LDA run on WS3 (tungsten trisulphide) [#221] finished: theoretical Eg = 0.00 eV
MACE-MPA-0 (machine-learned potential) run on Al2B3As5 [#160] finished: formation enthalpy = 0.06 eV per atom
PET-OMat-S (machine-learned potential) run on Mn2CoNi [Pmmm] finished: cell volume per atom = 10.6 A^3/atom
GLLB-SC run on Sr2ZnN2 [I4/mmm] finished: theoretical lowest direct bandgap = 2.349 eV
r2SCAN run on In3Se2S, 2D slab, both in-plane lattice constants changed by +0.5% finished: ΔE vs. the undeformed cell = 0.365 meV/atom, mean normal membrane stress (tension positive) = 0.377 N/m
PBEsol run on CoIn3 [#136], ε_biax = +1.5% in the (001) plane, all other strains zero finished: density of states within about 0.4 eV of the Fermi energy = 0.464 states/eV per atom, ΔE vs. the undeformed cell = 5.650 meV/atom, average in-plane stress (σxx + σyy)/2 (tensile > 0) = 2.907 GPa
PBEsol run on MgIr2Ge [#225] (remark: without LO-TO splitting) finished: top zone-centre optical mode = 348 cm^-1
PBE+D3 run on As2Se3 (arsenic(III) selenide), 2D slab (remark: doubtful: it includes the strain energy of another functional's geometry) finished: formation enthalpy = 0.07 eV per atom
PBEsol run on monoclinic tungstic oxide [#14], under biaxial strain of +2% in the (001) plane finished: maximum first-shell bond length around oxygen = 2.100 Å, out-of-plane strain normal to (001) = -2.421 %
PBE+U run on CaLaCrO4 [#63] finished: net spin moment = 0.00 μB/atom
PBEsol run on Hf3ZrO8 [#123] finished: theoretical lowest direct bandgap = 3.391 eV
PBEsol run on TiHfCN [#160] finished: density of states within about 0.2 eV of the Fermi energy = 0.297 states/eV per atom, Fermi velocity averaged over the Fermi surface = 6.681 10⁵ m/s
PBE run on YScSb4 [Amm2] finished: cell volume per atom = 26.1 A^3/atom
PET-OMAD-S (machine-learned potential) run on Zr2CS MAX phase [P63/mmc] finished: cell volume per atom = 15.0 A^3/atom [observed: volume = 15.12 Å³/atom (diffraction)]
PET-OMat-S (machine-learned potential) run on SnSi5C4Ge2 [#156], uniaxial [1-100] strain of -1.5%, laterally clamped finished: ΔE vs. the undeformed cell = 1.980 meV/atom, uniaxial stress (tension positive) = -2.732 GPa
MACE-MPA-0 (machine-learned potential) run on InCrO3 [#33], under biaxial strain of +1.6% in the (100) plane finished: ΔE vs. the undeformed cell = 5.227 meV/atom, average in-plane stress (σxx + σyy)/2 (tensile > 0) = 4.639 GPa
PET-OMat-S (machine-learned potential) run on PbSiGe2 [#156] finished: c44 = 20.55 GPa, Poisson's ratio (Voigt–Reuss–Hill average) = 0.295, longitudinal wave speed cL in a polycrystal = 3.625 km/s, shear sound speed (polycrystalline) = 1.956 km/s, θD from elastic constants = 216.0 K
PBEsol run on Sn3GeO8 [#3], uniaxial [010] strain of +2%, laterally clamped (remark: doubtful) finished: hole eff. mass (directional harmonic avg.) = 2.664 mₑ
PBEsol run on LaVO3 (lanthanum vanadite) [#221] finished: net spin moment = 0.12 μB/atom
PBE run on TiSi3O8 [#5], under 9 GPa pressure finished: theoretical lowest direct bandgap = 4.302 eV
PBEsol run on WAl3 [#139] finished: softest optical mode frequency at q = 0 (negative if unstable) = 187.4 cm^-1
PBEsol run on NbCrB7C [#6] finished: avg. NN distance at the Nb site (12 neighbors) = 2.279 Å
PBEsol run on Al2B3N5 [#160] finished: theoretical Eg = 2.56 eV
GLLB-SC run on In2AlGaO6 [#148], under 15 GPa pressure finished: hole eff. mass (directional harmonic avg.) = 1.745 mₑ